Simulation summary

Formula & Symmetry & System & Theory & Remark & Result & observed \\
\hline
CsRbAlGaS$_{4}$ & C2 & - & PET-OMAD-S (machine-learned potential) & - & cell volume per atom 29 Å3/atom & - \\
GaAlB2P4 & Amm2 & - & SevenNet-l3i5 (machine-learned potential) & without LO-TO splitting & top zone-centre optical mode 726 cm-1 & - \\
Ca4Co2NiPtN4 & #69 & - & HSE06 & - & electronic DOS in a window of about ±0.4 eV centered on the Fermi energy 0.295 states/eV per atom; Voigt–Reuss–Hill shear modulus 60.31 GPa; Hill Young's modulus E$_{H}$ 154.8 GPa; maximum zone-centre vibrational frequency of the computational cell 907.4 cm-1; energy of mixing ΔE$_{mix}$ (reference states: Ca$_{2}$CoNiN$_{2}$ and Ca$_{2}$CoPtN$_{2}$, both in space group Pmmm) -10.30 meV per atom; VRH Poisson's ratio 0.283 & - \\
Sc$_{3}$Zn$_{2}$Ge & P-3m1 & - & PBEsol & - & lowest optical phonon frequency at Γ (imaginary shown as negative) 106.3 cm-1 & - \\
WRh$_{2}$Cu & I4/mmm & - & HSE06 & without LO-TO splitting & top zone-centre optical mode 243 cm-1 & - \\
NiAu$_{2}$F$_{8}$ & C2/m & - & r2SCAN+rVV10 & - & cell volume per atom 13 Å3/atom & NiAu2F8 (P21/c): volume = 13.89 Å³/atom (diffraction) \\
Mg$_{2}$Ga$_{2}$PN & Imma & - & BEEF-vdW & - & electronic DOS in a window of about ±0.4 eV centered on the Fermi energy 0.213 states/eV per atom & - \\
AgAuN$_{4}$Te$_{2}$ & P-1 & - & rVV10 & without LO-TO splitting & top zone-centre optical mode 2293 cm-1 & - \\
TiMoS$_{3}$Se & P3m1 & uniaxially strained by +0.75% along [11-20] & r2SCAN+D3(BJ) & - & mean lateral strain ε$_{lat}$ -0.175 % & - \\
RbHgAlF$_{6}$ & P312 & - & WC & - & computed smallest direct gap 3.259 eV & - \\
Hf4VRu & P4/mmm & - & HSE06 & not the ground state; doubtful: it includes the strain energy of another functional's geometry & heat of formation -0.3 eV atom⁻¹ & - \\
CsCaCO$_{3}$F & P-6m2 & keeping the CsPbCO$_{3}$F lattice & r2SCAN & without LO-TO splitting & top zone-centre optical mode 1436 cm-1 & - \\
EuC$_{2}$ & I4/mmm & +3% equibiaxial strain in (001) & PBEsol & - & cell volume per atom 16 Å3/atom & unstrained EuC2 (C2/c): volume = 18.70 Å³/atom (298 K, diffraction) \\
Sc$_{4}$CS$_{3}$ & I4/mmm & - & optB86b-vdW & - & electronic DOS in a window of about ±0.2 eV centered on the Fermi energy 0.367 states/eV per atom & - \\
MgMoN2 & P63/mmc & +6.75% shear strain between [0001] and [11-20] & r2SCAN+D3(BJ) & - & strain energy 25.84 meV per atom; shear stress 12.78 GPa & - \\
Mg$_{3}$BeSe$_{4}$ & P-43m & - & HSE06 & - & hole eff. mass (directional harmonic avg.) 0.535 m₀ & - \\